Calculated properties

When tetragonal BaAg$_2$P$_2$ (barium silver phosphide) (I4/mmm) is calculated with r²SCAN, the heat of formation is -0.54 eV per atom. We ran PET-OMat-S (machine-learned potential) on rhombohedral Al$_3$As$_2$Bi$_5$In$_4$ (R3m) and found that its heat of formation is 0.01 eV per atom. We ran LDA on trigonal BrCdLiS (P3m1) and found that its heat of formation is -1.24 eV per atom. We ran LDA on monoclinic Sc$_2$In$_2$AlN$_5$ (scandium indium aluminum nitride) (C2/m) (remark: doubtful: it includes the strain energy of another functional's geometry) and found that its heat of formation is -1.20 eV per atom. When tetragonal Y$_4$Ga$_2$N (yttrium gallium nitride) (I4/mmm) is calculated with HSE06, the heat of formation is -0.92 eV per atom. When trigonal SnTe (tin telluride) (P3m1) is calculated with LDA, the heat of formation is -0.16 eV per atom. As measured, SnTe (Fm-3m) has a formation enthalpy of -60.7 kJ/mol (298 K). We ran LDA on rhombohedral As$_6$Ga$_7$N (R3m) (remark: doubtful: it includes the strain energy of another functional's geometry) and found that its heat of formation is -0.24 eV per atom. When monoclinic AlF$_6$Sb (C2/m) is calculated with PBEsol, the heat of formation is -2.87 eV per atom. When cubic CaPdTe (calcium palladium telluride) (F$\bar{4}$3m) is calculated with RPA@r²SCAN, the heat of formation is -1.16 eV per atom. When monoclinic CuCdGaS$_3$ (copper cadmium gallium sulfide) (Cm) is calculated with PBEsol, the heat of formation is -0.59 eV per atom. We ran r²SCAN on trigonal Co$_2$GaGe$_2$ (cobalt gallium germanide) (P$\bar{3}$m1) and found that its heat of formation is -0.09 eV per atom. When cubic Ba$_2$AgAs (barium silver arsenide) (Fm$\bar{3}$m) is calculated with PET-MAD-S 1.6 (machine-learned potential), the heat of formation is -0.89 eV per atom. We ran AM05 on orthorhombic WCrO$_4$ (tungsten chromium oxide) (Immm) (remark: doubtful: it includes the strain energy of another functional's geometry) and found that its heat of formation is -2.04 eV per atom. When orthorhombic AgTlTe (silver thallium telluride) (Pnma) is calculated with MACE-MPA-0 (machine-learned potential), the heat of formation is -0.24 eV per atom. When AgTlTe (Pnma) is measured, the formation enthalpy is -64 kJ/mol (at 298 K, by electromotive force measurements). We ran r²SCAN on rhombohedral Li$_3$NbSeTe$_3$ (R3m) and found that its heat of formation is -0.79 eV per atom. When monoclinic CsK$_3$Ag$_2$Sb$_2$ (cesium potassium silver antimonide) (Pm) is calculated with HSE06, the heat of formation is -0.45 eV per atom. When cubic Ba$_2$LuO$_6$P (Fm$\bar{3}$m) is calculated with MACE-MPA-0+D3(BJ) (machine-learned potential), the heat of formation is -3.03 eV per atom. We ran MACE-MPA-0+D3(BJ) (machine-learned potential) on GaSiO3 (P-31m) and found that its heat of formation is -2.47 eV per atom. We ran vdW-DF3-opt2 on monoclinic AsP$_5$Ta$_2$V$_4$ (Cm) (remark: doubtful: it includes the strain energy of another functional's geometry) and found that its heat of formation is -0.82 eV per atom. When tetragonal SrCaO$_2$ (strontium calcium oxide) (P4/mmm) (superlattice period 1 + 1) is calculated with r²SCAN, the heat of formation is -3.08 eV per atom. We ran r²SCAN+SOC on monoclinic Ti$_2$MoTe$_6$ (titanium molybdenum telluride) (C2/m) (remark: doubtful: it includes the strain energy of another functional's geometry) and found that its heat of formation is -0.56 eV per atom. When In2CO (R-3m) is calculated with LDA, the heat of formation is -0.07 eV per atom. When tetragonal Ca-Mg-Hg compound CaMg$_2$Hg$_2$ (I4/mmm) is calculated with AM05, the heat of formation is -0.35 eV per atom. When monoclinic LaLiNaTe$_4$Y (P2/m) is calculated with PBEsol, the heat of formation is -1.33 eV per atom. When Ir10CoNi (I4/mmm) is calculated with PET-OMat-S (machine-learned potential), the heat of formation is 0.02 eV per atom. We ran OFR2 on hexagonal Zr-In compound Zr$_3$In (P6$_3$/mmc) and found that its heat of formation is -0.27 eV per atom. When rhombohedral SnTi$_2$Se$_6$ (tin titanium selenide) (R$\bar{3}$) is calculated with PBEsol (remark: doubtful: it includes the strain energy of another functional's geometry), the heat of formation is -0.75 eV per atom. When monoclinic Al$_2$GaN$_2$Sb (Cm) is calculated with r²SCAN, the heat of formation is -0.55 eV per atom. When orthorhombic ZrNiSi (zirconium nickel silicide) (Imma) is calculated with rev-vdW-DF2, the heat of formation is -0.73 eV per atom. We ran HSE06+D3(BJ) on monoclinic Br$_2$HfSe$_2$ (C2/m) and found that its heat of formation is -1.34 eV per atom. When SrGeP2O8 (C2/m) is calculated with r²SCAN, the heat of formation is -2.60 eV per atom. When tetragonal MgNa$_2$Se$_4$Si (I$\bar{4}$2m) is calculated with SCAN, the heat of formation is -1.02 eV per atom.